DFT results

| crystal | symmetry | theory | average volume per atom [Å^3/atom] | experiment |
|---|---|---|---|---|
| K2Cu2TiSe4 | P42/mcm, tetragonal | r²SCAN | 24.5 | - |
| CaVF6 | R-3, rhombohedral | r2SCAN+U | 15.0 | - |
| K2Ti4F13 | Fmmm, orthorhombic | r2SCAN+U | 13.9 | - |
| Hf3N4 (hafnium(IV) nitride) | R-3, rhombohedral | PBE | 17.8 | Hf3N4 (I-43d): volume = 10.75 Å³/atom (diffraction) |
| Ra3(PO4)2 | R-3m, rhombohedral | r²SCAN | 15.8 | - |
| Hg2Co3O7 | Cm, monoclinic | r²SCAN | 15.6 | - |
| CrO2 | Pmmn | PBE | 12.3 | CrO2 (P42/mnm): volume = 9.50 Å³/atom (diffraction) |
| LiCo2O3 | Immm, orthorhombic | r²SCAN | 8.8 | - |
| CuSe3S6 | C2, monoclinic | PBE | 36.5 | - |
| Ca3Ru2Ga2Si4 | Immm, orthorhombic | r²SCAN | 19.2 | - |
| RaAc2O4 | I-42d, tetragonal | r²SCAN | 18.6 | - |
| Co2(AsO4)Cl | I41/amd, tetragonal | r2SCAN+U | 13.9 | Co2(AsO4)Cl (P21/m): volume = 13.98 Å³/atom (diffraction) |